Simulation summary

Q: What does r2SCAN meta-GGA give for Sc$_{3}$RhGaAl$_{2}$SnGe (Pm)?
A: The transverse speed of sound in a polycrystal is 3.514 km/s and the elastic Debye temperature is 439.5 K.

Q: What does DFT (PBEsol) give for a calcium-for-magnesium substitution (10-fold site) in BaMg$_{8}$Al$_{4}$ (I4/mmm) (1 in 32)?
A: The substitution energy is 0.24 eV.

Task: estimate the HSE06 hybrid DFT result for ZrMnZn2Cu2 (Imm2).
Answer: calculated band gap 0.00 eV

Q: What does DFT (PBEsol) give for a nitrogen-for-sulfur substitution in a sheet of zirconium disulphide (ZrS$_{2}$) (1 in 24)?
A: The calculated widest gap near the Fermi level is 1.083 eV and the calculated gap between filled and empty levels is 0.000 eV.

Task: estimate the r2SCAN meta-GGA result for MnHfAs$_{2}$O$_{8}$ (I-4m2) (remark: not the ground state).
Answer: largest spin moment on one atom 4.440 μB

Task: estimate the r2SCAN+D4 result for zinc-blende CuCl (F-43m).
Answer: volume 19.0 Å³ per atom
In the lab, it shows a volume of 19.90 Å³/atom (diffraction).

Task: estimate the r2SCAN meta-GGA result for the neutral manganese vacancy in MoMnCo$_{2}$ (P4/mmm) (32-atom cell) (remark: doubtful).
Answer: density of states within about 0.4 eV of the Fermi level 0.910 states/eV per atom, spin polarisation near the Fermi level -24.18 %, net spin moment of the cell 12.68 μB and largest spin moment on one atom 3.009 μB

Task: estimate the DFT (PBEsol) result for P substituting for O (next to 1 Nb) in InNbO4 (P2/c) (1 in 16) (remark: doubtful).
Answer: calculated widest gap near the Fermi level 0.830 eV

Task: estimate the DFT (PBEsol) result for the (110) facet of TiMnIrGe (F-43m) (4.2 Å film) (remark: doubtful).
Answer: largest spin moment on one atom 2.361 μB

Task: estimate the DFT (PBEsol) result for the (101) facet of Ti$_{2}$Ru$_{3}$Al (P4/mmm) (8.6 Å film).
Answer: calculated band gap 0.00 eV

Task: estimate the HSE12 result for the (001) surface of Mn5Ga6 (Immm) (11.8 Å film).
Answer: net magnetic moment 1.79 μB per atom

Q: What does HSE06 hybrid DFT give for Pb$_{4}$SeS$_{2}$ (C2/m)?
A: The calculated band gap is 0.00 eV.